{"compound": "Y6Sb3AsSe2", "space_group": "C2", "method": "DFT-r2SCAN", "average volume per atom [Å3/atom]": 27.1}
{"compound": "SiC", "space_group": "P3m1, no. 156", "system": "-1.5% equibiaxial strain in (11-20)", "method": "Tersoff (force field)", "average volume per atom [Å3/atom]": 9.8, "expt.": "unstrained SiC (R3m): volume 10.33 Å³/atom (diffraction)"}
{"compound": "IBr", "space_group": "P21/c, no. 14", "system": "at p = 1 GPa", "method": "DFT (LDA)", "average volume per atom [Å3/atom]": 31.0}
{"compound": "Y3RuAl3Sn2", "space_group": "P-62m", "method": "rev-vdW-DF2", "average volume per atom [Å3/atom]": 21.7}
{"compound": "NaSrHgBi", "space_group": "F-43m, no. 216", "method": "rev-vdW-DF2", "average volume per atom [Å3/atom]": 30.3}
{"compound": "Rb2SrCaAs2", "space_group": "P-4m2", "method": "SevenNet-l3i5 (machine-learned potential)", "average volume per atom [Å3/atom]": 38.4}
{"compound": "Sn2TiSe4Te2", "space_group": "C2/m, no. 12", "system": "at p = 4.5 GPa", "method": "r2SCAN+D3(BJ)", "average volume per atom [Å3/atom]": 24.2}
{"compound": "CuSnSb", "space_group": "P3m1, no. 156", "method": "DFT-PBEsol", "average volume per atom [Å3/atom]": 22.1}